Crystal & Symmetry & System & Functional & Result & experiment \\
\hline
IrNiSi & P4/nmm & - & WC & DOS within ~0.2 eV of E_F 0.787 states/eV per atom & - \\
LiNbIrAl & P42/mmc & - & DFT (PBEsol) & DOS within ~0.4 eV of E_F 0.356 states/eV per atom; energy per atom referenced to the F-43m atomic arrangement 157.5 meV atom⁻¹ & - \\
CoPt4Ni3Si4 & Pm & +3% equibiaxial strain in (001), other strain components zero & DFT (PBEsol) & DOS within ~0.4 eV of E_F 0.357 states/eV per atom; E_strain 31.65 meV atom⁻¹; average in-plane stress (tensile positive) 12.53 GPa & - \\
Hf2TlC & P63/mmc & -3% [0001] uniaxial strain & v2-sregTM & calculated band gap 0.0 eV & - \\
MgBeMn2Te4 & Cm & - & PBEsol+DMFT & calculated band gap 1.7 eV & - \\
C6H6N2O2Te & P-1 & ε_biax = +2% in the (001) plane & rVV10 & hole conductivity effective mass (directional harmonic mean) 2.292 mₑ; E_strain 0.425 meV atom⁻¹; average in-plane stress (tensile positive) 0.312 GPa & - \\
Gd3Cd7 & Cmmm & - & DFT (PBEsol) & bulk elastic modulus 61 GPa & - \\
BaSrCu2Si2 & P-6m2 & - & DFT (r2SCAN) & E_f -0.3 eV/atom & - \\
CaMgPH & R-3m & ε_biax = +1% in the (0001) plane & DFT (r2SCAN) & m_e* 0.50 mₑ & - \\
Cu4NiSi2S7 & C2 & pressure: 3 GPa & PBEsol+DMFT & maximum PM-phase persistent d-shell moment 0.743 μB; largest instantaneous d-shell magnetic moment 1.066 μB; quasiparticle mass renormalization 1.499 & - \\
BaTiO3 & Amm2 & - & hybrid DFT (HSE06) & mean atomic volume 13 Å3/atom & volume = 12.87 Å³/atom (diffraction) \\
FeGe2C6P6 & P-31m & - & r2SCAN+rVV10 & hole conductivity effective mass (directional harmonic mean) 0.817 mₑ; G_VRH 14.64 GPa; E_VRH 38.08 GPa; isotropic Poisson ratio (VRH) 0.300; longitudinal wave speed c_L in a polycrystal 4.378 km/s & - \\